r2SCAN run on monoclinic Cu2HgGeS3Se (space group Cm) finished: volume = 20.7 Å3/atom
PBEsol run on tetragonal KCuC2 (space group P4/mmm) finished: volume = 22.0 Å3/atom [experiment: KCuC2 (P42/mmc): volume = 22.92 Å³/atom (diffraction)]
PBEsol run on ZrIn2Ga (space group P4/mmm) finished: volume = 20.2 Å3/atom
r2SCAN run on monoclinic NiP2 (space group C2/c) finished: volume = 14.6 Å3/atom [experiment: volume = 14.50 Å³/atom (diffraction)]
HSE06 run on tetragonal WRh2Cu (space group I4/mmm) finished: volume = 13.5 Å3/atom
HISS+SOC run on AgMgInS3 (space group Cm) finished: volume = 23.8 Å3/atom
OFR2 run on ilmenite CdSnO3 (space group R-3), +1.5% uniaxial strain along [11-20] finished: volume = 13.1 Å3/atom
r2SCAN run on orthorhombic Ga2STe2 (space group Imm2), at p = 4 GPa finished: volume = 26.1 Å3/atom
r2SCAN-L run on hexagonal SrPdSb (space group P-6m2), +3% uniaxial strain parallel to [1-100] finished: volume = 27.5 Å3/atom
HSE06 run on W3Co (space group Pm-3n) finished: volume = 14.8 Å3/atom
PBEsol run on monoclinic Cd2Zn (space group C2/m) finished: volume = 19.1 Å3/atom
HSE12s run on rhombohedral InGa4Sb5 (space group R3m), at p = 6 GPa finished: volume = 27.4 Å3/atom